Task: estimate the GGA-PBE result for antifluorite Be₂B (Fm3̄m, cubic).
Answer: volume per atom 8.0 Å³ per atom
Experiment gives it a volume of 8.49 Å³/atom (diffraction).

Q: What does r²SCAN give for double perovskite LiBa₂OsO₆?
A: The volume per atom is 13.3 Å³ per atom.
When it is measured, the volume is 13.31 Å³/atom (diffraction).

Q: What does GGA-PBE give for inverse spinel NiCo₂O₄ (Imma, orthorhombic)?
A: The volume per atom is 9.5 Å³ per atom.

Q: What does r²SCAN+rVV10 give for LiCdPS₄ (I4̄, tetragonal)?
A: The volume per atom is 23.0 Å³ per atom.

Task: estimate the r²SCAN result for Nb7Re3Ru2Ge6 (P1).
Answer: volume per atom 15.8 Å³ per atom

Task: estimate the r²SCAN+U result for SrCa₃MnO₅ (Cm, monoclinic).
Answer: volume per atom 13.9 Å³ per atom

Task: estimate the r²SCAN result for Fe₄Ni₅Ge₃ (I4̄m2, tetragonal).
Answer: volume per atom 11.7 Å³ per atom

Task: estimate the r²SCAN+rVV10 result for PbSnS₂ (P2₁/m, monoclinic).
Answer: volume per atom 25.3 Å³ per atom

Task: estimate the r²SCAN+rVV10 result for La₂MnO₄ (I4/mmm, tetragonal).
Answer: volume per atom 13.8 Å³ per atom

Task: estimate the GGA-PBE result for KIr₂S₄ (P2/m, monoclinic) (spin-restricted).
Answer: volume per atom 23.3 Å³ per atom

Q: What does r²SCAN+U give for CaCo₃O₄ (Pmn2₁, orthorhombic)?
A: The volume per atom is 13.1 Å³ per atom.

Task: estimate the r²SCAN result for NiBe₃ (P6₃/mmc, hexagonal) (spin-restricted).
Answer: volume per atom 8.3 Å³ per atom

Task: estimate the GGA-PBE result for GaAlO₃ (R3c, rhombohedral).
Answer: volume per atom 9.4 Å³ per atom

Task: estimate the r²SCAN result for ZrCd₃ (Pm3̄m, cubic).
Answer: volume per atom 21.1 Å³ per atom
As measured, ZrCd3 (P4/mmm) has a volume of 20.99 Å³/atom (diffraction).

Task: estimate the r²SCAN result for Ca₃Fe₂O₅Br₂ (Fmm2, orthorhombic).
Answer: volume per atom 16.0 Å³ per atom

Task: estimate the HSE result for Ba₂Ge (Pnma, orthorhombic).
Answer: volume per atom 39.3 Å³ per atom
Measurements on it find a volume of 38.42 Å³/atom (diffraction).

Q: What does r²SCANh give for LiTlS2 (R-3m)?
A: The volume per atom is 19.8 Å³ per atom.

Q: What does r²SCAN+rVV10 give for Fr2GeTe5 (I4/mcm) (no spin)?
A: The volume per atom is 40.4 Å³ per atom.

Q: What does r²SCAN give for K4PdSn4 (I222)?
A: The volume per atom is 36.1 Å³ per atom.

Q: What does r²SCAN+rVV10 give for Cr2H3(NH2)3 (R3m)?
A: The volume per atom is 9.2 Å³ per atom.

Q: What does r²SCAN give for La₂TiO₅ (I4mm, tetragonal)?
A: The volume per atom is 14.6 Å³ per atom.
Experimentally, La2TiO5 (Pnma) has a volume of 15.47 Å³/atom (diffraction).

Q: What does r²SCAN give for CaZnF4 (P2/c)?
A: The volume per atom is 12.5 Å³ per atom.
Measurements on CaZnF4 (I41/a) find a volume of 13.00 Å³/atom (diffraction).

Task: estimate the r²SCAN+D4 result for IrAsTe (Pmn2₁, orthorhombic).
Answer: volume per atom 20.4 Å³ per atom

Task: estimate the r²SCAN result for FeB₂ (Pmmn, orthorhombic).
Answer: volume per atom 7.6 Å³ per atom
In experiments on FeB2 (P6/mmm), the volume is 8.12 Å³/atom (diffraction).

Task: estimate the r²SCAN result for HgS₂O₇ (P2₁, monoclinic).
Answer: volume per atom 15.4 Å³ per atom

Q: What does r²SCAN give for cinnabar-type HgSe?
A: The volume per atom is 27.9 Å³ per atom.
In the lab, HgSe (F-43m) shows a volume of 28.07 Å³/atom (diffraction).

Q: What does r²SCAN give for Cs₂CuHgO₃ (Imma, orthorhombic)?
A: The volume per atom is 26.4 Å³ per atom.

Task: estimate the r²SCAN result for LuRu₂In (Fm3̄m, cubic).
Answer: volume per atom 17.3 Å³ per atom

Task: estimate the GGA-PBE result for HoSbTe (P4/nmm, tetragonal).
Answer: volume per atom 28.1 Å³ per atom

Task: estimate the r²SCAN+rVV10 result for HgTi₂N₂Cl₄ (P2₁/c, monoclinic).
Answer: volume per atom 20.0 Å³ per atom

Task: estimate the r²SCAN result for Tl2HfSe3 (P21/m).
Answer: volume per atom 28.7 Å³ per atom
Measurements on Tl2HfSe3 (P21/m) find a volume of 27.78 Å³/atom (296 K, diffraction).

Task: estimate the GGA-PBE result for MgSc2O4 (Imma).
Answer: volume per atom 12.0 Å³ per atom